We ran PBE0 on HfAuGa (F4̄3m) and found that its cell volume per atom is 20.2 Å³ per atom. When AgCuBeSiTe₄ (P2) is calculated with HSE06+D3, the calculated Eg is 1.62 eV. When AcAl₂N₃ (Cmc2₁) is calculated with hybrid DFT (HSE06), the calculated min. direct gap is 3.39 eV and the calculated fundamental gap including spin–orbit effects is 3.28 eV. We ran r2SCAN+rVV10 on the (151) surface of RhPt2 (Cmcm) and found that its specific surface energy is 2.46 J/m^2. We ran DFT (r2SCAN) on Gd₃BiO₆ (C2/m) and found that its cell volume per atom is 14.8 Å³ per atom. We ran DFT (r2SCAN) on Ti₂CO (P4/mmm) (face: (0 0 1)) and found that its E_surf of the energetically most favourable (001) termination is 1.08 J/m^2 and its electron work function ϕ of the (001) facet in its energetically favoured termination is 1.91 eV. We ran DFT (r2SCAN) on YAu₃ (I4/mmm) and found that its K0 is 112 GPa. We ran r2SCAN+rVV10 on Cs₄GeTe₄ (P4̄3n) and found that its volumetric mass density is 4.26 g/cm3, its energy above the convex hull of competing phases is 9 meV per atom and its cohesive energy (E_coh) is 2.93 eV per atom. We ran DFT (r2SCAN) on the (01-11) surface of Lu2O2S (P-3m1) and found that its ionization energy is 5.49 eV. We ran DFT (r2SCAN) on SrO₂ (I4₁/acd) and found that its cell volume per atom is 14.2 Å³ per atom. Experimentally, SrO2 (I4/mmm) has a volume of 13.76 Å³/atom (diffraction). When LiMgSbO4 (I-42d) is calculated with hybrid DFT (HSE06), the calculated min. direct gap is 4.52 eV. When K₂Mg₂BiSb (P4mm) is calculated with hybrid DFT (HSE06), the calculated Eg is 1.45 eV.